According to PBE+D3(BJ), a 2D slab of TaWMoS6 (Cm, monoclinic) (1 layer) has an average nearest-neighbor distance ⟨dNN⟩ of 2.417 Å, a z_max − z_min of the atomic positions of 3.149 Å, a cell length a of 3.222 Å and a lattice parameter b of 16.75 Å.
According to DFT (PBEsol), a neutral S-site vacancy (V_S) in a sheet of AsSbSTe2 (under +1.5% of biaxial strain in its plane, 35-atom cell, from the pure elements) has a formation enthalpy of 1.16 eV.
According to PET-OMAD-S (machine-learned potential), Cs2Zn2Cl3Br3 (P-6m2, hexagonal) has a Voigt–Reuss–Hill shear modulus of 6.71 GPa, a Young's modulus (Voigt–Reuss–Hill average) of 17.66 GPa, an elastic stiffness coefficient c11 of 27.88 GPa, an elastic stiffness coefficient c12 of 9.41 GPa, an elastic stiffness coefficient c13 of 5.74 GPa and an elastic stiffness coefficient c33 of 48.67 GPa.
At the DFT (PBE) level, a neutral Pt vacancy in NiAs-type PtSb (P63/mmc) (32-atom cell) shows a density of states within about 0.4 eV of the Fermi energy of 0.472 states/eV per atom.
According to PET-MAD-S 1.6+D3(BJ) (machine-learned potential), neutral Sb on the Ga site (Sb_Ga) (next to 4 As) in Ga3AlAs3Sb (Pm, monoclinic) (32-atom cell, from the pure elements) has a formation enthalpy of 2.28 eV.
In the lab, Ti2Ga (P63/mmc) shows a formation enthalpy of -117 kJ/mol (powder, 298 K, direct synthesis calorimetry). At the PET-MAD-S 1.6 (machine-learned potential) level, Ti2Ga (P63/mmc) shows a ΔEf of -0.47 eV per atom.
In the lab, ZnS (phase not stated) shows an electron affinity of 3.9 eV (300 K). At the HSE06@PBE level, the (11-20) 4H-ZnS surface (9.5 Å film) shows an electron affinity χ of 3.16 eV.
Experiment gives HgS (P3221) a band gap of 2.0 eV (red form). At the HSE06 hybrid DFT level, alpha-HgS (remark: doubtful: the result may owe much to the strain of another method's geometry) shows a calculated largest gap near EF of 2.517 eV and a calculated ε(lowest unoccupied) − ε(highest occupied) of 2.517 eV.